Simulation summary

| Crystal | Space group | System | Functional | Remark | Result | experimental value |
|---|---|---|---|---|---|---|
| CdCN₂ (cadmium cyanamide) | R-3m | (11-20) in-plane biaxial strain of +1.6% | HSE | - | V/N 14 Å3/atom | unstrained CdCN2 (R-3m): volume = 13.10 Å³/atom (diffraction) |
| TaVTi₄Ga₂ | I4/mmm | - | MACE-MPA-0 (machine-learned potential) | doubtful: it relaxed to a cell whose proportions differ from the given one's by over 8% | lowest optical phonon frequency at Γ (imaginary shown as negative) 86.01 1/cm | - |
| Ni₃AuSn₂ | P6/mmm | - | GGA-PBEsol | - | product of resistivity and electron mean free path in the ab plane 20.67 10⁻¹⁶ Ω m²; c-axis resistivity–mean free path product 9.374 10⁻¹⁶ Ω m²; VRH Poisson's ratio 0.328; longitudinal sound speed in the polycrystalline material 4.483 km/s; speed of sound (shear waves, polycrystal) 2.267 km/s; θD from the mean sound velocity 298.1 K | - |
| D022 VNi₃ | - | - | HSE | - | ΔHf -0.1 eV per atom | - |